Formula, Space group, Case, Functional, Remark, Result, measured
CsKCd2P2, C2/m, -, HSE, -, lattice constant a 7.659 Å; unit cell dimension b 4.423 Å; unit-cell edge length c 10.83 Å; density 4.152 g/cm³; average nearest-neighbor distance 2.940 Å; avg. distance from K to its 12 NNs 3.582 Å, -
Pb2CdSe3, P-3m1, "(10-10)-oriented surface, t_film = 7.3 Å", GGA-PBEsol, -, surface formation energy 0.4 J/m2, -
rhombohedral potassium niobate, -, "Ni_Nb defect, Ni doping level: 25%", HSE, doubtful, net μ_spin per cell 0.500 μB; largest single-site spin moment (m_max) 0.049 μB, -
MgZn3S2Te2, Pm, "neutral Mg_Zn defect (site 1 of 3), 32-atom cell, chemical potentials of the pure elements", PET-MAD-S 1.6 (machine-learned potential), -, defect formation enthalpy ΔHf -1.0 eV, -
ScNi2P2, I4/mmm, -, PET-OMat-S (machine-learned potential), -, atomic volume 13 A^3/atom, -
calcium silicon nitride (CaSiN2), I-42d, "(110)-oriented surface, t_film = 9.2 Å", HSE, -, computed minimum vertical band gap 3.874 eV, "bulk CaSiN2 (orthorhombic, Pbca): optical gap = 4.16 eV (approximate value, diffuse reflection spectrum)"
LaCuIn, P-62m, -, r²SCAN, -, lattice constant a 7.593 Å; unit-cell edge length c 4.243 Å; density 7.460 g/cm³; average nearest-neighbor distance 2.937 Å; minimum interatomic distance 2.799 Å, "a = 7.55, c = 4.28 Å (X-ray diffraction)"
SrY3Pd4, Cm, -, MS0, doubtful: it includes the strain energy of another functional's geometry, ΔHf -0.8 eV/atom, -